Computed values

Q: What does PBE0@PBE give for the (110) surface of rock-salt RbBr (Fm-3m) (12.4 Å film)?
A: The calculated band gap is 5.6 eV.
Experiment gives bulk RbBr (rocksalt, Fm-3m) a band gap of 7.4 eV.

Q: What does AM05 give for the (100) surface of SiC (Ama2) (d_slab = 4.3 Å)?
A: The calculated band gap is 0.0 eV.
In experiments on bulk SiC (6H, P63mc), the band gap is 3.05 eV (298 K).

Q: What does GGA-PBE give for rutile TiO2?
A: The calculated band gap is 1.9 eV.
As measured, TiO2 (P42/mnm) has a band gap of 3.03 eV (rutile, bulk).

Task: estimate the rev-vdW-DF2 result for a two-dimensional (2D) nanosheet of MoO3-II (P21/m) (thickness 1 layer).
Answer: calculated band gap 1.7 eV
In the lab, bulk MoO3 (orthorhombic layer structure, Pbnm, Pnma) shows a band gap of 3.05 eV (298 K).

Task: estimate the GGA-PBEsol result for CoNiGe2 (Pmn21).
Answer: calculated band gap 0.0 eV

Task: estimate the GGA-PBE result for Sn2SiGe3N8 (Pm).
Answer: calculated band gap 1.4 eV

Q: What does r²SCAN give for a two-dimensional (2D) nanosheet of GeSb2Te4 (R3m) (2 monolayers) (remark: doubtful: so small a gap may close between the k-points)?
A: The calculated band gap is 0.0 eV.

Q: What does RPBE give for the (0001) surface of ordered Sn0.5Ge0.5 (R-3m) (d_slab = 14.1 Å, hydrogen termination)?
A: The calculated band gap is 0.2 eV.

Task: estimate the HSE06@PBE result for the (001) surface of ZnWO4 (P2/c) (7.5 Å film).
Answer: calculated band gap 4.6 eV

Q: What does HSE give for Sn4S7Se (P3m1)?
A: The calculated band gap is 1.5 eV.

Task: estimate the PBEsol+D3(BJ) result for a sheet of Sn2S3Se (Pmc21) (1 layer).
Answer: calculated band gap 1.0 eV

Task: estimate the LDA result for the (001) surface of CaI2 (Pnnm) (d_slab = 4.5 Å).
Answer: calculated band gap 3.9 eV
Experiment gives bulk CaI2 (P-3m1) a band gap of 6.0 eV.

Q: What does HSE06@PBE give for a two-dimensional (2D) nanosheet of 6R-PbI2 (2 monolayers)?
A: The calculated band gap is 3.1 eV.
Measurements on PbI2 (P63mc) find an optical gap of 2.58 eV (nanostructure, 3 layers, 3 nm, 4 K, exciton photoluminescence peak wavelength).

Q: What does HSE06@PBE give for InGa5P3Sb2As (Pm)?
A: The calculated band gap is 1.0 eV.

Task: estimate the LDA result for a slab cut parallel to the (110) plane of TiSnS4 (thickness: approx. 8 Å, indexing: ordered cell).
Answer: calculated band gap 0.6 eV

Q: What does rev-vdW-DF2 give for Zr4TaC5 (I4/mmm)?
A: The calculated band gap is 0.0 eV.

Task: estimate the GGA-PBEsol result for the (11-20) surface of B2CS (R3m) (8.7 Å film).
Answer: calculated band gap 0.5 eV

Q: What does RPBE give for the (001) surface of LaMnSi2 (Cmcm) (d_slab = 6.0 Å)?
A: The calculated band gap is 0.0 eV.

Q: What does HSE06@PBE give for InGaAl2N4 (I-4)?
A: The calculated band gap is 3.1 eV.

Task: estimate the r²SCAN result for the (010) surface of ordered TaAs0.5P0.5 (Imm2) (d_slab = 5.1 Å).
Answer: calculated band gap 0.0 eV

Task: estimate the HSE result for BiPTa2O4S4 (Cm).
Answer: calculated band gap 3.0 eV

Q: What does GGA-PBE give for a sheet of GeSb2SeTe3 (R3m) (2 layers) (remark: doubtful: so small a gap may close between the k-points)?
A: The calculated band gap is 0.0 eV.

Q: What does GGA-PBEsol give for the (110) surface of WGeSi (I4mm) (d_slab = 13.8 Å)?
A: The calculated band gap is 0.0 eV.

Q: What does PW91 give for the (100) surface of In3P2Sb (I-4m2) (8.6 Å film)?
A: The calculated band gap is 0.7 eV.

Task: estimate the revPBE result for the (001) surface of SiS2 (Pa-3) (8.5 Å film) (remark: doubtful: the cells may differ in a second way, such as a distortion that only some of them made, so their differences needn't come from the stated change).
Answer: calculated band gap 1.5 eV

Q: What does GGA-PBE give for the (001) surface of MgTiO3 (C2/m) (d_slab = 12.7 Å)?
A: The calculated band gap is 2.9 eV.
When bulk MgTiO3 (R-3) is measured, the band gap is 3.7 eV (298 K).

Q: What does HSE give for a two-dimensional (2D) nanosheet of Janus SnSSe (thickness 1 layer)?
A: The calculated band gap is 1.6 eV.
In the lab, SnSSe (alloy, P-3m1) shows a band gap of 1.59 eV (nanostructure, diffuse reflectance).

Task: estimate the PBEsol+D3(BJ) result for a two-dimensional (2D) nanosheet of ordered Sb2Se1.5Te1.5 (remark: doubtful: a label or description may not fit the structure that was computed).
Answer: calculated band gap 0.4 eV

Q: What does GGA-PBEsol give for KNa3Te2O6 (P-3)?
A: The calculated band gap is 3.5 eV.

Task: estimate the GGA-PBE result for Sc2GeSiO7 (Cm).
Answer: calculated band gap 4.4 eV

Task: estimate the HSE06@PBE result for ordered Rb0.5Li0.5F (C2/c).
Answer: calculated band gap 8.6 eV

Q: What does HSEsol give for the (11-20) surface of BaYbPBr (R3m) (d_slab = 8.9 Å) (remark: 4f levels left out)?
A: The calculated band gap is 1.8 eV.